Simulation summary

Q: What does r²SCAN give for BaSnZrTiO<sub>6</sub> [P4mm] (biaxially strained by -2.25% in the (001) plane, cell otherwise fixed)?
A: The average nearest-neighbour interatomic distance is 2.060 angstrom, the smallest first-neighbour distance of titanium is 1.773 angstrom and the first-shell Ti bond distance (max.) is 2.159 angstrom.

Task: estimate the LDA result for Hf3VNi4 [P4/mmm] (remark: doubtful).
Answer: E<sub>form</sub> -0.30 eV per atom

Task: estimate the r²SCAN result for KSbTe2 [R3m].
Answer: electron effective mass m* 0.16 m_0

Q: What does MACE-MPA-0 (machine-learned potential) give for Nb<sub>4</sub>Cu [Fmmm]?
A: The average volume per atom is 17.2 Å^3/atom.

Task: estimate the r²SCAN result for RuCo<sub>3</sub>NiAg<sub>3</sub> [P1] (P1 configuration, 53% heteroatomic pairs) (remark: doubtful).
Answer: E − E(P1 order, 40% unlike pairs) 7.757 meV atom⁻¹

Q: What does LDA give for MnPt<sub>3</sub>Ni<sub>4</sub> [P4/mmm] (-1% isotropic strain within the (001) plane) (remark: not the ground state; doubtful)?
A: The average volume per atom is 11.9 Å^3/atom.

Q: What does r²SCAN give for Ge<sub>7</sub>Si<sub>6</sub>C [R3m] (at 4 GPa)?
A: The density of states N(E) averaged over approximately E<sub>F</sub> ± 0.4 eV is 0.060 states/eV per atom.

Q: What does HSE06+D3(BJ) give for CO<sub>2</sub> [Pnma] (remark: doubtful: it includes the strain energy of another functional's geometry)?
A: The E<sub>form</sub> is -1.34 eV per atom.

Q: What does HISS give for U<sub>2</sub>O<sub>2</sub>Te [I4/mmm]?
A: The magnetic moment is 1.19 μB/atom.

Task: estimate the r²SCAN result for Ca<sub>6</sub>SSe<sub>3</sub>Te<sub>2</sub> [C2/m].
Answer: average volume per atom 27.9 Å^3/atom

Q: What does PBEsol give for EuCo<sub>4</sub>P<sub>3</sub> [P4/mmm] (-1% isotropic strain within the (001) plane)?
A: The density of states N(E) averaged over approximately E<sub>F</sub> ± 0.2 eV is 0.560 states/eV per atom, the spin polarization near the Fermi level is 22.99 %, the largest local spin magnetic moment μ<sub>spin</sub> is 6.668 μ_B, the strain energy per atom is 2.355 meV atom⁻¹ and the average in-plane stress (tensile positive) is -3.033 GPa.

Task: estimate the r²SCAN result for B20-type MnGe.
Answer: density of states N(E) averaged over approximately E<sub>F</sub> ± 0.2 eV 0.492 states/eV per atom, spin polarization near the Fermi level -15.05 % and largest local spin magnetic moment μ<sub>spin</sub> 2.857 μ_B
Experimentally, MnGe (P213) has an ordered moment of 1.83 μB (B20 cubic, for Mn, 10 K, neutron powder diffraction).